DFT results

Na2CuAs in Cmcm by r²SCANh → ΔHf -0.49 eV per atom
La12Ni3CdZn3 in R3, no spin by r²SCAN+rVV10 → ΔHf -0.20 eV per atom
CrO(OH) in Pmn21 by DFT-PBEsol → ΔHf -1.68 eV per atom [experiment: Cr2O3(H2O) (phase not stated): formation enthalpy = -360 kcal/mol (298 K)]
CrO2Cl2 in Fdd2 by DFT-PBE → ρ 1.65 g/cc, ΔE vs. competing phases -62 meV per atom, E_coh per atom 3.93 eV per atom
ordered In0.75Ga0.25P in I-42m by HSE06 with spin-orbit coupling → minimum direct gap minus fundamental gap from HSE06 with spin-orbit coupling 0.00 eV, HSE06 band gap reduction due to spin-orbit coupling 0.04 eV
Lu2Cd2O5 in Cmcm by DFT-HSE06 → net magnetization 0.00 Bohr magnetons per atom
Cs3Lu2I9 in P-3m1 by DFT-PBE → mean atomic volume 48.0 A^3/atom
ordered Ga0.5Al0.5GeTe in P-3m1 by DFT-r2SCAN → mean atomic volume 29.0 A^3/atom
Sm4Fe3GeO12 in R-3 by DFT-HSE06 (remark: 4f moments left out) → net magnetization 0.00 Bohr magnetons per atom
Sr(N3)2 in Fddd by r²SCAN+rVV10 → ρ 2.80 g/cc, ΔE vs. competing phases 53 meV per atom, E_coh per atom 4.68 eV per atom [experiment: density = 2.73 g/cm³]
Ta3Ni3B2P in P-62m by DFT-r2SCAN → ρ 12.32 g/cc, ΔE vs. competing phases 58 meV per atom, E_coh per atom 6.62 eV per atom, electronic DOS g(EF) 0.45 per eV per atom
BeMoO4 in I-4 by DFT-r2SCAN → ρ 2.44 g/cc, ΔE vs. competing phases 13 meV per atom, E_coh per atom 5.82 eV per atom
CsZrCl3 in P63/mmc by r²SCAN+rVV10 → net magnetization 0.00 Bohr magnetons per atom
Sr2PtTiO5 in Pmm2 by DFT-HSE06 → computed direct band gap 2.73 eV, ρ 6.95 g/cc, ΔE vs. competing phases 38 meV per atom
Li3MnSb2 in I-42d, double counting: fixed, kelvin: 600 by PBEsol+DMFT at 600 K with a fixed double counting → proportion of states on the magnetic ions at the poorer edge of the DMFT band gap, defined as 0 if the gap is absent or set by a broad band 0.0 %
La3AuO4 in P4/mmm by DFT-HSE06 → ΔHf -2.98 eV per atom
Cu2MnO4 in Pmmn by DFT-r2SCAN → net magnetization 0.00 Bohr magnetons per atom
HgB2O3F2 in P31m by r²SCAN+rVV10 → mean atomic volume 9.4 A^3/atom
NaCo2CrS4 in P3m1 by DFT-HSE06 → Heyd–Scuseria–Ernzerhof (HSE06) energy gap Eg 2.27 eV
YbAg in Cmcm by DFT-r2SCAN → mean atomic volume 25.2 A^3/atom [experiment: YbAg (Pm-3m): volume = 24.89 Å³/atom (diffraction)]
HgPtO2 in I41/a, no spin by r²SCAN+D4 → ΔHf -0.41 eV per atom
SiPN3 in Cc by DFT-HSE06 → computed direct band gap 5.84 eV
Li5Nd3C2 in P4/mmm by r²SCAN+rVV10 → ΔHf -0.09 eV per atom
YAu3 in Pmmn by DFT-r2SCAN → shear modulus G 28 GPa, elastic modulus 78 GPa
BaBeGe2S6 in C2 by r²SCANh → ΔHf -0.97 eV per atom
LaYC2O6 in Cm by a learned potential, on a structure that the potential relaxed and DFT didn't → MLIP-relaxed volume (no DFT relaxation) 12.55 A^3/atom, energy of formation ΔEf from a machine-learned interatomic potential at the geometry optimized with that potential rather than DFT -2.677 eV per atom, MLIP energy above competing phases (MLIP-relaxed structure, no DFT relaxation) 119 meV per atom
RbCdBr3 in I4/mcm by DFT-HSE06 → computed direct band gap 2.51 eV
hexagonal GdCu5 by DFT-PBE → ΔHf -0.19 eV per atom
CsMn2AsPo in Cmcm by r²SCAN+rVV10 → ΔHf -0.67 eV per atom
CaNp2B6 in P6/mmm by DFT-r2SCAN → net magnetization 0.79 Bohr magnetons per atom
WO3 in I4/mcm by DFT-r2SCAN → ΔHf -2.25 eV per atom [experiment: WO3 (monoclinic, P21/c): formation enthalpy = -842.7 kJ/mol (298 K)]
KCuMoS4 in I-4 by DFT-r2SCAN → mean atomic volume 25.0 A^3/atom